Cu$_{3}$O [P6$_{3}$22, #182] / LDA (VWN) / calculated band gap 0.0 eV
W$_{4}$Ag [I4/mmm, #139] / r²SCAN+SOC / volume 16 Å³ per atom
Zr2VW [R-3m] / DFT-LDA / density of states within about 0.4 eV of the Fermi level 1.567 states/eV per atom / largest spin moment on one atom 1.514 μB
Hf$_{2}$GaC [R$\bar{3}$m, #166], +1.5% uniaxial strain along [11-20], other dimensions held / GGA-PBEsol / density of states within about 0.2 eV of the Fermi level 0.283 states/eV per atom / mean Fermi velocity 6.271 10⁵ m/s / energy relative to the unstrained cell 3.335 meV/atom / uniaxial stress, positive in tension 4.464 GPa
WAs2 [C2/m], +2.4% biaxial strain in the (010) plane, other dimensions held / v2-sregTM / calculated band gap 0.0 eV
CaCu$_{2}$As$_{2}$ [P$\bar{3}$m1, #164], on the lattice of CaMn2As2 / GGA-PBEsol / lowest optical phonon at the zone centre (negative if imaginary) 87.05 cm⁻¹
RbNa$_{2}$As [Fm$\bar{3}$m, #225] / SevenNet-l3i5 (machine-learned potential) (remark: without LO-TO splitting) / top optical phonon 136 cm⁻¹
Ga$_{7}$Sb$_{5}$As$_{2}$ [R3m, #160] / GAM / energy of formation -0.2 eV per atom
D022 TaNi3 [I4/mmm], +2.4% biaxial strain in the (100) plane / HSE06 hybrid DFT / volume 12 Å³ per atom [lab value: unstrained TaNi3 (I4/mmm): volume = 12.26 Å³/atom (diffraction)]
MgCd$_{3}$ [Pm$\bar{3}$m, #221], on the lattice of MgIn3 / r2SCAN meta-GGA / density of states within about 0.2 eV of the Fermi level 0.401 states/eV per atom / mean Fermi velocity 12.76 10⁵ m/s
RbB3S5 [P1] / GGA-PBEsol / mean electron mass 1.07 electron masses
trigonal lithium niobate, +1% biaxial strain in the (11-20) plane / HSE06 hybrid DFT / calculated smallest direct gap 5.101 eV / energy relative to the unstrained cell 1.605 meV/atom / mean in-plane stress, positive in tension 2.411 GPa [lab value: unstrained LiNbO3 (R3c): smallest direct gap = 3.9 eV (single crystal, 298 K, direct transition)]
HfZrS$_{2}$Te$_{2}$ [Cm, #8] / rVV10 / volume 28 Å³ per atom
In$_{4}$NP$_{3}$ [P3m1, #156] / DFT-LDA / volume 22 Å³ per atom
TiNiCuAl [F$\bar{4}$3m, #216] / r2SCAN meta-GGA (remark: without LO-TO splitting) / top optical phonon 316 cm⁻¹
VNb$_{5}$N$_{3}$ [Cm, #8] / HSE06 hybrid DFT / density of states within about 0.2 eV of the Fermi level 0.319 states/eV per atom